DFT results

formula  symmetry  case  theory  remark  ionisation energy [eV]  measured
CdI2-type hafnium(IV) sulfide  -  freestanding sheet, 1-layer slab  HSE06@PBE  -  6.90  -
boron nitride  P-6m2, #187  freestanding sheet, 3-layer  PBE0@PBE  -  6.97  -
Bi<sub>2</sub>Sb<sub>2</sub>Se<sub>3</sub>Te<sub>3</sub>  Cm, #8  freestanding sheet, 3-layer  vdW-DF-C09  doubtful  5.56  -
TiPBr  P3m1, #156  freestanding sheet, 2-layer  HSE06  doubtful  5.26  -
B1 scandium(III) nitride(001)  -  4.5 Å thick film  r2SCAN  -  3.43  -
SiO2  Pna21  (010) surface, 10.7 Å film  PBE  -  8.05  SiO2 (amorphous): ionisation energy 9.4 eV
zinc diphosphide  -  (001)-oriented film, thickness ≈ 14 Å, As substituted for the outermost P  PBE0@PBE  -  5.58  -
Ge<sub>2</sub>Si(100)  Pmn2<sub>1</sub>, #31  3.9 Å thick hydrogen-passivated film  LDA  -  5.08  -
RbLi₂H₃(112̄0) surface  P3̄m1  film thickness 6.7 Å  HSE06  doubtful: the cells may differ in a second way, such as a distortion that only some of them made, so their differences needn't come from the stated change  4.06  -
tetragonal hafnium(IV) oxide(100)  -  8.9 Å thick film  PBE  -  5.03  -
TiO2(B)  C2/m  (001) surface, 12.7 Å film  LAK  -  7.31  TiO2 (P42/mnm): ionisation energy 7.36 eV (single crystal, (001) face, photoelectron spectroscopy)
HfSTe  P6<sub>3</sub>mc, #186  freestanding sheet, 4-layer  r2SCAN  doubtful  5.45  -
Si<sub>2</sub>GeN<sub>4</sub>(010)  P2<sub>1</sub>/m, #11  5.9 Å thick film  PBE  -  6.15  -
SnSiGe2  Pmn21  (100) surface, 8.2 Å film, hydrogen-capped  r2SCAN  -  4.69  -
SnGeO<sub>4</sub>(110)  I4<sub>1</sub>md, #109  7.0 Å thick film  PBE+D3  -  7.88  -
LiGaS2  R3m  (11-20) surface, 9.0 Å film  r2SCAN  -  6.23  -